First-principles data

According to HSE12, orthorhombic ZnPd$_2$Pt$_2$ (space group Immm, no. 71) has a theoretical energy band gap of 0.0 eV.

According to HSE, orthorhombic AlGa$_2$ScN$_4$ (space group Pmm2, no. 25) (+3% [100] uniaxial strain) has a theoretical energy band gap of 3.6 eV.

According to GW (G0W0 from r2SCAN), tetragonal RuCs$_2$O$_2$Cl$_4$ (space group I4/mmm, no. 139) has a theoretical energy band gap of 4.3 eV.

As measured, unstrained AgAlTe2 (I-42d) has a band gap of 2.3 eV. At the r²SCAN level, tetragonal AgAlTe$_2$ (silver aluminum telluride) (space group I-42d, no. 122) (+1.6% [110] uniaxial strain) shows a theoretical energy band gap of 1.7 eV.

Measurements on NbC (phase not stated) find a band gap of 0 eV (a metal, no gap). According to HSE, hexagonal NbC (niobium carbide) (space group P-6m2, no. 187) has a theoretical energy band gap of 0.0 eV.

At the SOGGA level, Fe2C (space group I4/mcm) (on the lattice of Fe2B) shows a theoretical energy band gap of 0.0 eV.

According to WC, AlSnO3 (space group P-31m) has a theoretical energy band gap of 2.0 eV.

In the lab, unstrained GeTe (R3m) shows an optical gap of 0.5 eV. According to MN12-SX, rhombohedral germanium telluride (+1% [1-100] uniaxial strain) has a theoretical energy band gap of 1.3 eV.

According to vdW-DF3-opt1, tetragonal ScK$_2$H$_5$ (space group P4/mmm, no. 123) (with the lattice vectors of K$_2$AlH$_5$) has a theoretical energy band gap of 1.7 eV.

At the r2SCAN+D3(BJ) level, orthorhombic Si$_2$CN$_4$ (space group Aea2, no. 41) shows a theoretical energy band gap of 4.9 eV.

At the HSE12s level, cubic RuCr$_2$ (space group Fd-3m, no. 227) shows a theoretical energy band gap of 0.0 eV.

According to HSEsol, orthorhombic Zn$_2$Pt$_2$IrNiTa$_2$ (space group C222, no. 21) has a theoretical energy band gap of 0.0 eV.

At the LDA level, hexagonal KO (potassium peroxide) (space group P-6m2, no. 187) shows a theoretical energy band gap of 1.7 eV.

At the HISS+SOC level, rhombohedral Al$_4$Ga$_3$P$_7$ (space group R3m, no. 160) (with the lattice vectors of Ga$_3$Al$_4$As$_7$) shows a theoretical energy band gap of 2.6 eV.

At the vdW-DF3-opt1 level, tetragonal PbZnCu$_2$Se$_4$ (space group I-42m, no. 121) shows a theoretical energy band gap of 0.0 eV.

According to DD-RSH-CAM, monoclinic Pb$_2$Sn$_2$S$_2$TeSe (space group Pm, no. 6) (+2.4% [100] uniaxial strain) has a theoretical energy band gap of 0.9 eV.

At the optB86b-vdW level, monoclinic Al$_2$Ag$_2$Se$_3$Te (space group C2, no. 5) shows a theoretical energy band gap of 1.1 eV.

According to HSE, LiRuP2O6 (space group R3) (remark: doubtful: it relaxed to a cell whose proportions differ from the given one's by over 8%) has a theoretical energy band gap of 2.1 eV.

Experimentally, unstrained Cu2O (Pn-3m) has a band gap of 2.0 eV (0 K). According to GLLB-SC, Cu2O (space group Pn-3m) (+0.75% uniaxial strain along [111]) has a theoretical energy band gap of 1.1 eV.

Experimentally, unstrained CoGe (P213) has a band gap of 0 eV (metallic, no gap). According to HSE, orthorhombic CoGe (cobalt monogermanide) (space group Pnma, no. 62) ((010) plane strained biaxially by -3%) has a theoretical energy band gap of 0.0 eV.

According to r2SCAN-L, rhombohedral Y$_2$PTe (space group R-3m, no. 166) has a theoretical energy band gap of 0.0 eV.

At the CAM-B3LYP level, tetragonal Zn$_2$HgCdS$_4$ (space group P-42m, no. 111) shows a theoretical energy band gap of 4.6 eV.

At the GGA-PBEsol level, tetragonal SnAg$_4$Sb (space group P4/mmm, no. 123) shows a theoretical energy band gap of 0.0 eV.

According to HISS, tetragonal SnSi$_3$ (space group P-4m2, no. 115) has a theoretical energy band gap of 1.0 eV.

At the HSE level, tetragonal Zn$_4$SSe$_2$Te (space group I-4, no. 82) shows a theoretical energy band gap of 2.4 eV.

According to rVV10, monoclinic SnHf$_2$Se$_4$Te$_2$ (space group C2/m, no. 12) has a theoretical energy band gap of 0.0 eV.

At the r²SCAN level, trigonal Zn$_5$CdS$_3$Te$_3$ (space group P3m1, no. 156) shows a theoretical energy band gap of 0.2 eV.

According to HSE06+D3, CdI2-type vanadium diiodide (space group P-3m1, no. 164) (-1.5% [1-100] uniaxial strain) has a theoretical energy band gap of 3.5 eV.

According to r2SCAN+D3(BJ), Ga4Se3S (space group P63mc) (+1.2% biaxial strain in the (0001) plane) has a theoretical energy band gap of 1.3 eV.

At the HSE level, tetragonal Ga$_6$HfZr (space group P4/mmm, no. 123) shows a theoretical energy band gap of 0.0 eV.

At the HSE level, rhombohedral GaAlAsBi (space group R3m, no. 160) (with the lattice vectors of GaAlAsSb) shows a theoretical energy band gap of 0.0 eV.

In experiments on unstrained Mg2PN3 (Cmc21), the band gap is 5.3 eV (powder, N K-edge X-ray emission and absorption spectroscopy). According to DD-r2SCANH, wurtzite-derived Mg$_2$PN$_3$ (+2% (100) biaxial strain, out-of-plane dimension fixed) has a theoretical energy band gap of 5.7 eV.